Computed values

## Be4SeS3 in P-43m
r2SCAN+rVV10 results
magnetic moment: 0.00 μB per atom

## Ta2WC3 in Immm, (001) surface
DFT-r2SCAN results
work function: 3.92 eV

## In7Te10 in R32
HSE06+D3 results
volume: 34.0 Å³ per atom
experiment: volume = 35.52 Å³/atom (diffraction)

## CuI in Pnma, (201) surface
r2SCAN+rVV10 results
remark: perhaps lowered by a distortion
surface energy: 0.27 J/m²